Calculated properties

- Nb3Co3GeSi2 (space group P-6): PBEsol cell length a 6.165 angstrom, c lattice constant 3.643 angstrom
- Ni4Cu3 (space group I4/mmm): r2SCAN cell length a 2.486 angstrom, c lattice constant 24.67 angstrom, theoretical density 9.264 g/cc, average distance from each atom to its closest neighbor 2.449 angstrom, mean nearest-neighbour (NN) distance of copper for a coordination number of 12 2.509 angstrom
- USb₂ (space group No. 129), Bi_Sb defect (8-fold site), sublattice concentration 1/16: PBEsol cell length a 4.267 angstrom, c lattice constant 8.524 angstrom, average bond length at the dopant site (8 nearest neighbors) 3.142 angstrom, volume change per atom 0.790 %
- ScInGaN3 (space group Cm), Hf substituting for Sc (site 1 of 2), 1 in 6: r2SCAN cell length a 12.32 angstrom, lattice constant b 3.424 angstrom, c lattice constant 8.099 angstrom, average bond length at the dopant site (4 nearest neighbors) 2.058 angstrom, volume change per atom 0.974 %
- VNbO₅ (space group No. 62), H_O defect (site 3 of 4), sublattice concentration 1/20: r2SCAN cell length a 11.97 angstrom, lattice constant b 5.558 angstrom, c lattice constant 6.937 angstrom, average distance from the impurity site to its closest neighbour 1.676 angstrom, volume change per atom -0.015 %
- GeSi13 (space group Imm2): r2SCAN cell length a 3.863 angstrom, lattice constant b 27.01 angstrom, c lattice constant 5.454 angstrom
- PdCa₃Ba (space group No. 194): r2SCAN cell length a 8.278 angstrom, c lattice constant 6.766 angstrom, theoretical density 3.010 g/cc, average distance from each atom to its closest neighbor 3.120 angstrom, shortest interatomic contact 2.865 angstrom
- In8As3Sb5 (space group P-1), Te substituting for Sb (site 3 of 3), 20% Te: PBEsol cell length a 4.114 angstrom, lattice constant b 9.340 angstrom, c lattice constant 11.19 angstrom, average bond length at the dopant site (6 nearest neighbors) 3.049 angstrom, volume change per atom 0.641 %
- W₅Ta₃C₃N₅ (space group No. 6): r2SCAN cell length a 7.561 angstrom, lattice constant b 3.336 angstrom, c lattice constant 7.972 angstrom
- ZnCdGeO₄ (space group No. 74), Hg_Zn defect, sublattice concentration 1/4: r2SCAN cell length a 5.966 angstrom, lattice constant b 6.154 angstrom, c lattice constant 9.069 angstrom, average bond length at the dopant site (6 nearest neighbors) 2.334 angstrom, volume change per atom 2.941 %
- In₂PtY₆ (space group No. 189), Al_In defect, sublattice concentration 1/6: r2SCAN cell length a 8.636 angstrom, c lattice constant 3.904 angstrom, average bond length at the dopant site (9 nearest neighbors) 3.249 angstrom, volume change per atom -0.818 %
- ordered Sn₀.₅Ge₁.₅SiN₄ (space group No. 166), B_Si defect, sublattice concentration 1/4: r2SCAN cell length a 5.736 angstrom, c lattice constant 14.55 angstrom, average bond length at the dopant site (4 nearest neighbors) 1.873 angstrom, volume change per atom 0.058 %
- CrSc₂C₂ (space group No. 12): r2SCAN cell length a 10.23 angstrom, lattice constant b 4.697 angstrom, c lattice constant 6.230 angstrom, theoretical density 4.122 g/cc, average distance from each atom to its closest neighbor 2.008 angstrom, β (conventional cell) 116.7 degrees
- SnAu₄Mg₂ (space group No. 12), Ga_Au defect (next to 8 Au and 6 Mg), sublattice concentration 1/24: PBEsol cell length a 8.164 angstrom, lattice constant b 4.606 angstrom, c lattice constant 14.37 angstrom, average bond length at the dopant site (14 nearest neighbors) 2.976 angstrom, volume change per atom -0.225 %
- Al₅Ga₂P₅As₂ (space group No. 8): PBEsol cell length a 17.00 angstrom, lattice constant b 3.908 angstrom, c lattice constant 9.559 angstrom
- GaIn₆As₇ (space group No. 8), P_As defect (site 3 of 7), sublattice concentration 1/21: r2SCAN cell length a 7.399 angstrom, lattice constant b 4.271 angstrom, c lattice constant 24.52 angstrom, average bond length at the dopant site (4 nearest neighbors) 2.568 angstrom, volume change per atom -0.533 %
- Cu₃Ni₇ (space group No. 12): r2SCAN cell length a 12.62 angstrom, lattice constant b 3.496 angstrom, c lattice constant 4.966 angstrom, theoretical density 9.294 g/cc, average distance from each atom to its closest neighbor 2.461 angstrom, β (conventional cell) 101.3 degrees
- Rh₅FeTi₂B₂ (space group No. 127): r2SCAN cell length a 9.093 angstrom, c lattice constant 3.033 angstrom; vs measured: a = 9.083, c = 3.013 Å (298 K)
- AlFeGe (space group No. 129): PBEsol cell length a 3.915 angstrom, c lattice constant 5.468 angstrom
- wurtz-stannite HgCu₂SiS₄: r2SCAN cell length a 7.610 angstrom, lattice constant b 6.448 angstrom, c lattice constant 6.266 angstrom; vs measured: a = 7.592, b = 6.484, c = 6.269 Å (cell quoted from ICSD entry 627928, on the paper's own axes)
- GaY₈Ge₃Te₄ (space group No. 166), As_Ge defect, sublattice concentration 1/6: r2SCAN cell length a 8.471 angstrom, c lattice constant 21.41 angstrom, average bond length at the dopant site (6 nearest neighbors) 2.921 angstrom, volume change per atom -0.190 %
- Sn5SiGe6 (space group P1), Bi substituting for Sn (next to 3 Ge and 1 Sn), 1 in 10: r2SCAN cell length a 4.309 angstrom, lattice constant b 7.473 angstrom, c lattice constant 11.34 angstrom, average bond length at the dopant site (4 nearest neighbors) 2.794 angstrom, volume change per atom 1.859 %
- PtS (space group P42/mmc), In substituting for Pt, 1 in 16: r2SCAN cell length a 3.514 angstrom, c lattice constant 6.165 angstrom, average bond length at the dopant site (4 nearest neighbors) 2.578 angstrom, volume change per atom 1.924 %
- Y₅Ge₃ (space group No. 193), La_Y defect (8-fold site), sublattice concentration 1/20: r2SCAN cell length a 8.524 angstrom, c lattice constant 6.478 angstrom, average bond length at the dopant site (8 nearest neighbors) 3.182 angstrom, volume change per atom 1.204 %
- InCu₂ (space group No. 227), Ga_In defect, sublattice concentration 1/8: r2SCAN cell length a 7.026 angstrom, average bond length at the dopant site (16 nearest neighbors) 2.920 angstrom, volume change per atom -1.281 %
- Ba2LaRhO6 (space group Fm-3m), N substituting for O, 1 in 18: r2SCAN cell length a 8.578 angstrom, average distance from the impurity site to its closest neighbour 1.811 angstrom, volume change per atom 0.767 %
- CuAu₂Sr (space group No. 166): r2SCAN cell length a 4.453 angstrom, c lattice constant 15.84 angstrom
- In₂Pt (space group No. 225), Ta_In defect, sublattice concentration 1/16: r2SCAN cell length a 6.397 angstrom, average bond length at the dopant site (4 nearest neighbors) 2.604 angstrom, volume change per atom -0.306 %
- ScHI₂ (space group No. 63): HSE06+D3 cell length a 3.790 angstrom, c lattice constant 15.52 angstrom, theoretical density 5.159 g/cc, average distance from each atom to its closest neighbor 2.576 angstrom, mean nearest-neighbour (NN) distance of scandium for a coordination number of 3 2.188 angstrom
- Pt₂Ge (space group No. 139): r2SCAN cell length a 3.970 angstrom, c lattice constant 6.323 angstrom
- ordered Ga₀.₆₂₅Al₀.₃₇₅P (space group No. 8): r2SCAN cell length a 25.32 angstrom, lattice constant b 3.864 angstrom, c lattice constant 6.692 angstrom
- CdCu₂O₄ (space group No. 88): r2SCAN cell length a 5.648 angstrom, c lattice constant 9.355 angstrom